First-principles data

- WZ AlAs, -1% isotropic strain within the (10-10) plane: AM05 (remark: without LO-TO splitting) highest Γ-point phonon frequency 365 cm⁻¹; vs observed: unstrained AlAs (zinc blende, F-43m): highest zone-centre phonon = 363 cm⁻¹ (Raman)
- Zn3SSeTe (P3m1, #156): PBEsol calculated energy gap 0.00 eV
- Y4In4AlGaN10 (Pm): PET-MAD-S 1.6 (machine-learned potential) (remark: without LO-TO splitting) highest Γ-point phonon frequency 633 cm⁻¹
- InGa<sub>3</sub>As<sub>3</sub>Sb (Cm), ε_[001] = +3%, uniaxial: mBJ calculated energy gap 0.17 eV
- cubic perovskite CsCaF3 (Pm-3m), +1% biaxial strain in the (001) plane: PBE volumetric mass density 3.908 g/cm³, mean nearest-neighbour distance 2.488 Å, minimum distance from F to its nearest neighbors 2.280 Å, largest F–ligand distance in the first coordination shell 2.315 Å, ε<sub>zz</sub> (z normal to the (001) plane) -0.513 %
- ZnSiN2 (R3m): mBJ direction-averaged hole mass m<sub>h</sub> (harmonic mean) 0.778 m0
- zinc-blende CdTe (F-43m), at 2 GPa: HSE06@PBE calculated E<sub>g</sub> (direct) 1.596 eV; vs observed: CdTe (F-43m) at ambient pressure: band gap = 1.4 eV (298 K, direct)
- Zr<sub>2</sub>S<sub>2</sub>SeTe (P3m1): PBE+D3(BJ) mean density of states in a window of roughly ±0.2 eV centred on E<sub>F</sub> 0.253 states/eV per atom